When InAlPAs (R3m) (+2% biaxial strain in the (0001) plane) is calculated with GFN1-xTB (tight binding), the volume is 24.2 Å³ per atom.
We ran DFT-HSE06 on Ge8SiC (Imm2) (-2.4% biaxial strain in the (001) plane) and found that its volume is 19.5 Å³ per atom.
When BaGeAs₂O₈ (C2/m) (+1% biaxial strain in the (001) plane) is calculated with DFT-PBEsol, the lowest optical phonon at the zone centre (negative if imaginary) is 48.52 cm⁻¹.
We ran DFT-r2SCAN on ZrW₂Si₂ (P4/mbm) and found that its density is 10.94 g/cm³, its mean distance to the nearest neighbour is 2.599 Å, its lattice constant a is 6.937 Å, its lattice constant c is 3.248 Å and its mean distance from the W site to its 6 nearest neighbours is 2.597 Å.
When Li2GaScO4 (I-4) is calculated with DFT-HSE06 (remark: without LO-TO splitting), the top optical phonon is 695 cm⁻¹.
We ran PET-OMAD-S (machine-learned potential) on Cs2ZrCl6 (P-3m1) (+1.5% uniaxial strain along [1-100], other dimensions held) (remark: without LO-TO splitting) and found that its top optical phonon is 312 cm⁻¹.
When ScPtAg (I4mm) is calculated with DFT-PBEsol, the bulk modulus is 133 GPa.
We ran HSE06+D3(BJ) on 1T-zirconium ditelluride (P3̄m1) (+1.5% uniaxial strain along [1-100]) (remark: without LO-TO splitting) and found that its top optical phonon is 239 cm⁻¹.
We ran DFT-PBEsol on Zr₃AuN (Pm3̄m) and found that its bulk modulus is 174 GPa.
We ran DFT-r2SCAN on ordered chalcopyrite zinc tin phosphide (-1.5% uniaxial strain along [110]) and found that its energy relative to the unstrained cell is 1.861 meV/atom and its uniaxial stress, positive in tension is -1.772 GPa.
We ran optB88-vdW on CdI2-type silicon disulfide (P3̄m1) (+1.5% uniaxial strain along [11-20]) and found that its volume is 19.0 Å³ per atom. Experiment gives unstrained SiS2 (I-42d) a volume of 21.34 Å³/atom (diffraction).
When Zr₂PdZn (P4/mmm) is calculated with DFT-r2SCAN, the energy of formation is -0.45 eV per atom.
We ran DFT-PBEsol on Sc₆Al₂BO (Fm3̄m) (remark: without LO-TO splitting) and found that its top optical phonon is 582 cm⁻¹.
We ran DFT-HSE06 on AgNiP (F4̄3m) and found that its density of states within about 0.2 eV of the Fermi level is 0.473 states/eV per atom and its mean Fermi velocity is 8.252 10⁵ m/s.
We ran BEEF-vdW on ZrRhAg2 (I4/mmm) and found that its volume is 17.7 Å³ per atom.
When Zr₈ZnCdGa₂ (P422) is calculated with DFT-r2SCAN, the density of states within about 0.4 eV of the Fermi level is 1.092 states/eV per atom, the highest zone-centre vibration of the computed cell is 253.7 cm⁻¹ and the energy of mixing from Zr4ZnGa and Zr4CdGa in the I422 structure is -0.256 meV/atom.